Al₂GaInN₄ (space group Cm) (+1.2% [010] uniaxial strain) was studied in DFT-PBEsol (remark: without LO-TO splitting), where its top zone-centre optical mode equals 713 cm-1. Within SevenNet-0 (machine-learned potential), BaMnSb2 (space group I4/mmm) (at 3 GPa) is found to have an atomic volume of 29 Å³/atom. In the lab, BaMnSb2 (I4/mmm) at ambient pressure shows a volume of 31.22 Å³/atom (diffraction). Co₂CuHf (space group P3m1) (using the TiCo₂Cu cell parameters) was studied in PW91, where its calculated band gap Eg equals 0.0 eV. LiTl3Ga3Bi (space group P4mm) was studied in revPBE+D3(BJ) (remark: doubtful: it includes the strain energy of another functional's geometry), where its heat of formation equals -0.1 eV per atom.